DFT-HSE06 gives FePt2Ir [Pmmm] (remark: not the ground state; doubtful; without LO-TO splitting) a top zone-centre optical mode of 201 cm⁻¹. DFT-HSE06 predicts that InAuPd [Imma] (remark: without LO-TO splitting) has a top zone-centre optical mode of 210 cm⁻¹. DFT-r2SCAN gives α-TeO2 [P41212] (-1% biaxial strain in the (110) plane) (remark: without LO-TO splitting) a top zone-centre optical mode of 778 cm⁻¹. In the lab, unstrained TeO2 (P43212) shows a highest zone-centre phonon of 786 cm⁻¹ (single crystal, 85 K, Raman scattering). DFT-PBEsol gives Cs5F4Cl [C2/m] (applied [100]–[010] shear of +2.25%) (remark: without LO-TO splitting) a top zone-centre optical mode of 197 cm⁻¹.